DFT results

According to DFT (r2SCAN), K₃AuSn₄ (Pmmn) has a theoretical widest band gap in the vicinity of the Fermi level of 0.635 eV and a theoretical electronic gap between occupied and empty levels of 0.635 eV. According to hybrid DFT (HSE06), Pb₃Zn₂S₅ (Cm) has a theoretical widest band gap in the vicinity of the Fermi level of 1.587 eV and a theoretical electronic gap between occupied and empty levels of 1.587 eV. According to DFT-LDA, chlorine at the selenium position (site 1 of 2) in NaRhSe₂ (R3m) (12.5% Cl) has a theoretical widest band gap in the vicinity of the Fermi level of 0.346 eV and a theoretical electronic gap between occupied and empty levels of 0.000 eV. At the B3LYP level, neutral antisite gallium on the arsenic sublattice (next to 2 Al and 2 Ga) in GaAl₅P₄As₂ (Cm) (36-atom cell) shows a theoretical widest band gap in the vicinity of the Fermi level of 0.792 eV and a highest spin moment of any atom of 0.341 Bohr magnetons. At the RS-DDH level, chlorine at the selenium position (site 1 of 3) in Ga₈Se₃S₅ (P1) (1 in 6) shows a theoretical widest band gap in the vicinity of the Fermi level of 0.868 eV. At the hybrid DFT (HSE06) level, Ga6PAs3Sb2 (C222) shows a theoretical widest band gap in the vicinity of the Fermi level of 0.982 eV and a theoretical electronic gap between occupied and empty levels of 0.982 eV. According to AM05, Mg2SiO4 (P-3m1) has a theoretical widest band gap in the vicinity of the Fermi level of 4.896 eV and a theoretical electronic gap between occupied and empty levels of 4.896 eV. Measurements on Mg2SiO4 (forsterite, Pnma) find a band gap of 7.8 eV. At the r²SCAN+rVV10 level, indium at the thallium position in KTlTe₂ (I4/mcm) (1 in 8) shows a theoretical widest band gap in the vicinity of the Fermi level of 0.309 eV and a theoretical electronic gap between occupied and empty levels of 0.309 eV. According to DFT-LDA, a neutral Ag vacancy in Rb2AgAuH6 (I4/mmm) (40-atom cell) has a theoretical widest band gap in the vicinity of the Fermi level of 1.308 eV and a theoretical electronic gap between occupied and empty levels of 0.000 eV. At the hybrid DFT (HSE06) level, K3NaZn2Sn2 (Pm) shows a theoretical widest band gap in the vicinity of the Fermi level of 0.450 eV and a theoretical electronic gap between occupied and empty levels of 0.450 eV. According to hybrid DFT (HSE06), arsenic at the germanium position in Ti₂PtNiGe₂ (P-4m2) (1 in 8) has a theoretical widest band gap in the vicinity of the Fermi level of 0.436 eV and a theoretical electronic gap between occupied and empty levels of 0.000 eV. At the DFT (r2SCAN) level, neutral antisite aluminum on the gallium sublattice (6-fold site) in InGa₂Al₂N₅ (I4mm) (50-atom cell) shows a theoretical widest band gap in the vicinity of the Fermi level of 0.989 eV and a theoretical electronic gap between occupied and empty levels of 0.989 eV. According to hybrid DFT (HSE06), neutral antisite arsenic on the antimony sublattice (site 1 of 3) in In₂Al₂AsSb₃ (P3m1) (32-atom cell) has a theoretical widest band gap in the vicinity of the Fermi level of 0.361 eV and a theoretical electronic gap between occupied and empty levels of 0.361 eV. At the hybrid DFT (HSE06) level, a neutral potassium-site vacancy (9-fold site) in K₇TaAs₄ (Pmn2₁) (24-atom cell) (remark: doubtful: the k-mesh, or the interpolation on it, may be too coarse) shows a theoretical widest band gap in the vicinity of the Fermi level of 1.286 eV. As measured, undoped K7TaAs4 (Pmn21) has a band gap of 1.8 eV. According to hybrid DFT (HSE06), copper at the hafnium position in CdI2-type HfS₂ (1 in 9) (remark: doubtful: the moment doesn't fit the electron count, so bands are partly filled on this k-mesh) has a theoretical widest band gap in the vicinity of the Fermi level of 0.459 eV, a theoretical electronic gap between occupied and empty levels of 0.000 eV, a net spin magnetisation per cell of 2.75 Bohr magnetons and a highest spin moment of any atom of 0.567 Bohr magnetons. Experimentally, undoped HfS2 (P-3m1) has a band gap of 2.02 eV (300 K, transmittance and thermoreflectance). At the DD-r²SCANH level, Bi substituting for Si in tetragonal SiS2 (I-42d) (1 in 16) shows a theoretical widest band gap in the vicinity of the Fermi level of 1.837 eV, a theoretical electronic gap between occupied and empty levels of 1.407 eV, a net spin magnetisation per cell of 1 Bohr magnetons and a highest spin moment of any atom of 0.154 Bohr magnetons. At the DFT (PBEsol) level, Ga5Al3P8 (Cm) shows a theoretical widest band gap in the vicinity of the Fermi level of 1.427 eV and a theoretical electronic gap between occupied and empty levels of 1.427 eV. At the DD-r²SCANH level, MgCuP (F-43m) shows a theoretical widest band gap in the vicinity of the Fermi level of 1.543 eV and a theoretical electronic gap between occupied and empty levels of 1.543 eV. At the DFT (r2SCAN) level, a neutral Cd vacancy in CdZn2Se2Te (P3m1) (24-atom cell) shows a theoretical widest band gap in the vicinity of the Fermi level of 1.386 eV and a theoretical electronic gap between occupied and empty levels of 0.000 eV. At the DFT (PBEsol) level, titanium at the aluminum position (next to 1 As and 3 Sb) in Al₄PAsSb₂ (P3m1) (1 in 36) shows a theoretical widest band gap in the vicinity of the Fermi level of 0.308 eV and a theoretical electronic gap between occupied and empty levels of 0.000 eV. At the DFT (r2SCAN) level, Ag₃SbS₂Se₂ (C2) shows a theoretical widest band gap in the vicinity of the Fermi level of 0.801 eV and a theoretical electronic gap between occupied and empty levels of 0.301 eV. At the hybrid DFT (HSE06) level, a neutral tellurium-site vacancy in Rb₂NaLiTe₂ (P-4m2) (24-atom cell) shows a theoretical widest band gap in the vicinity of the Fermi level of 1.619 eV and a theoretical electronic gap between occupied and empty levels of 1.053 eV. According to hybrid DFT (HSE06), LiMnAsO5 (P-1) has a theoretical widest band gap in the vicinity of the Fermi level of 2.350 eV, a theoretical electronic gap between occupied and empty levels of 2.350 eV and a highest spin moment of any atom of 2.827 Bohr magnetons. According to DFT-LDA, Y substituting for Sc in LiSc2NbN4 (Fmm2) (1 in 8) has a theoretical widest band gap in the vicinity of the Fermi level of 0.674 eV and a theoretical electronic gap between occupied and empty levels of 0.674 eV. At the DFT (PBEsol) level, arsenic at the scandium position in wolframite-type ScNbO₄ (1 in 4) shows a theoretical widest band gap in the vicinity of the Fermi level of 2.292 eV and a theoretical electronic gap between occupied and empty levels of 2.292 eV. Experiment gives undoped ScNbO4 (monoclinic wolframite-type, P2/c) a band gap of 4.8 eV (powder, UV-vis diffuse reflectance). At the PBE0 level, Cd₃InGaO₆ (R3m) shows a theoretical widest band gap in the vicinity of the Fermi level of 2.191 eV and a theoretical electronic gap between occupied and empty levels of 2.191 eV. At the HSE06+D3(BJ) level, C₂HO₂ (P2₁/m) shows a theoretical widest band gap in the vicinity of the Fermi level of 4.125 eV and a theoretical electronic gap between occupied and empty levels of 4.125 eV. At the PBEsol+SOC level, ReO3-type WO₃ shows a theoretical widest band gap in the vicinity of the Fermi level of 0.327 eV and a theoretical electronic gap between occupied and empty levels of 0.327 eV. In experiments on WO3 (P21/c), the band gap is 2.7 eV. According to r²SCANh, CdZn₃Se₄ (P-4m2) has a theoretical widest band gap in the vicinity of the Fermi level of 2.154 eV and a theoretical electronic gap between occupied and empty levels of 2.154 eV. As measured, CdZn3Se4 (alloy, F-43m) has a band gap of 2.46 eV (film, 15 K, photoluminescence). At the HISS level, indium at the aluminum position (site 4 of 5) in Ga₃Al₅P₂As₆ (R3m) (1 in 15) shows a theoretical widest band gap in the vicinity of the Fermi level of 2.039 eV and a theoretical electronic gap between occupied and empty levels of 2.039 eV. At the DD-PBE0 level, tetragonal LaVO₄ shows a theoretical widest band gap in the vicinity of the Fermi level of 5.402 eV and a theoretical electronic gap between occupied and empty levels of 5.402 eV. As measured, LaVO4 (monoclinic monazite, P21/c) has a band gap of 3.4 eV (powder, 300 K, diffuse reflectance). According to RS-DDH, In4Ga2Te3Se3 (P3m1) has a theoretical widest band gap in the vicinity of the Fermi level of 0.879 eV and a theoretical electronic gap between occupied and empty levels of 0.879 eV.